Simulation summary

zinc-blende CdSe (F-43m), (110) surface, 4.3 Å film by PBE+D4 -> EA 3.85 eV [observed: CdSe (hexagonal, P63mc): electron affinity 4.95 eV]
zinc blende Si₀.₅Ge₀.₅, (110) surface plane, 5.9 Å thick hydrogen-passivated film by HSE06@PBE -> EA 2.88 eV
Ga2AlP3 (P3m1), (11-20) surface, 7.7 Å film by LDA -> EA 4.52 eV
ordered Ge₀.₂₅Si₀.₇₅ (#26), (010) surface plane, 20.1 Å thick hydrogen-passivated film by GGA-PBEsol -> EA 3.84 eV
SnSSe (#156), nanosheet, layer count 3 by PBE+D3(BJ) (remark: doubtful) -> EA 5.20 eV
tungsten sulfide (WS₂), nanosheet by GGA-PBE -> EA 3.87 eV
2H-SnS₂ (#164), nanosheet, layer count 2 by HSEsol -> EA 5.10 eV [observed: SnS2 (P-3m1): electron affinity 4.2 eV]
GeAsSe (#52), nanosheet, layer count 3 by PBEsol+D3(BJ) -> EA 3.80 eV
Ti2N2O (Cmc21), (110) surface, 5.2 Å film by GGA-PBE -> EA 2.67 eV
cubic SbNa3 (Fm-3m), (110) surface, 5.3 Å film by AM05 -> EA 1.84 eV [observed: SbNa3 (hexagonal, P63/mmc): electron affinity 2.5 eV (n-type)]
CaBiS₂F (#129), nanosheet, layer number N = 1 by LDA -> EA 4.55 eV
AlBN₂ (#156), (11-20) surface plane, d_slab = 12.8 Å by GGA-PBE -> EA 2.61 eV
tin lead oxide (Sn₃PbO₄), neutral V_Sn (site 2 of 2) in a sheet, cell size N_atoms = 32 by GGA-PBEsol (remark: doubtful) -> EA 4.30 eV
Mg2SnO4 (Pbam), (100) surface, 13.0 Å film by GGA-PBE -> EA 4.79 eV
AsP (#5), nanosheet, layer count 3 by HSEsol -> EA 4.09 eV
rock salt SnSe (#225), (001) surface plane, d_slab = 8.9 Å by GGA-PBEsol -> EA 3.91 eV [observed: SnSe (orthorhombic (GeS-type, Pnma)): electron affinity 4.03 eV ((100) face, photoemission plus optical absorption)]
AlSb (F-43m), (110) surface, 13.2 Å film by HSE -> EA 3.97 eV [observed: electron affinity 3.6 eV (single crystal, (110) face, 300 K)]
ordered Ge₀.₅Si₀.₅O₂ (#31), (100) surface plane, d_slab = 4.2 Å by GGA-PBEsol -> EA 6.81 eV
2H-MoTe2 (P63/mmc), sheet, 3 layers by LDA -> EA 4.21 eV [observed: MoTe2 (P63/mmc): electron affinity 4.14 eV (film, 5.6 nm, UPS valence edge combined with the Tauc gap)]
scheelite-type PbWO4 (I41/a), (001) surface, 12.3 Å film by GGA-PBEsol -> EA 4.19 eV
ordered Al₀.₄Ga₀.₆P (#119), (100) surface plane, d_slab = 7.8 Å by GGA-PBEsol -> EA 4.28 eV
LaSO (Cmce), (110) surface, 8.0 Å film by GGA-PBEsol -> EA 1.72 eV
rock salt ScN, (001) surface plane, d_slab = 4.5 Å by PBE+D2 -> EA 2.85 eV
CdPbO2 (P21/m), (010) surface, 4.0 Å film by HSE06@PBE -> EA 2.54 eV